Simulation summary

## AgSeS5 in P-1, triclinic
DFT-HSE06 results
calculated direct gap Eg^dir: 0.93 eV
calculated SOC-corrected band gap: 0.93 eV

## C9H15NO7S in P1, triclinic
DFT-HSE06 results
calculated direct gap Eg^dir: 7.02 eV
calculated SOC-corrected band gap: 6.92 eV

## BiTaO4 in C2/c, monoclinic
DFT-HSE06 results
calculated direct gap Eg^dir: 3.85 eV
calculated SOC-corrected band gap: 3.10 eV
calculated direct gap Eg,dir with spin-orbit coupling included: 3.34 eV
measured: BiTaO4 (P-1): band gap = 2.77 eV (powder, UV-visible diffuse reflectance); BiTaO4 (P-1): band gap = 3.06 eV (powder, UV-vis diffuse reflectance)

## Li2ZnSnO4 in Pc, monoclinic
DFT-HSE06 results
calculated direct gap Eg^dir: 3.69 eV
calculated SOC-corrected band gap: 3.69 eV
calculated direct gap Eg,dir with spin-orbit coupling included: 3.69 eV

## Li2AgPdF6 in P1, triclinic
DFT-HSE06 results
calculated direct gap Eg^dir: 2.38 eV

## CaBeF4 in I41/a, tetragonal
DFT-HSE06 results
calculated direct gap Eg^dir: 10.49 eV
calculated SOC-corrected band gap: 10.48 eV

## C21H30AgF6Sb in R3
DFT-HSE06 results
calculated direct gap Eg^dir: 4.65 eV
calculated SOC-corrected band gap: 4.63 eV
calculated direct gap Eg,dir with spin-orbit coupling included: 4.65 eV

## Tl2PbI2Br2 in I4/mmm
DFT-HSE06 results
calculated direct gap Eg^dir: 2.54 eV
calculated SOC-corrected band gap: 1.61 eV
calculated direct gap Eg,dir with spin-orbit coupling included: 1.61 eV